DFT results

We ran LAK on rock salt yttrium monoselenide [Fm-3m] (+0.8% uniaxial deformation along [001]) and found that its V/N is 24.9 A^3/atom. Measurements on unstrained YSe (Fm-3m) find a volume of 23.76 Å³/atom (diffraction).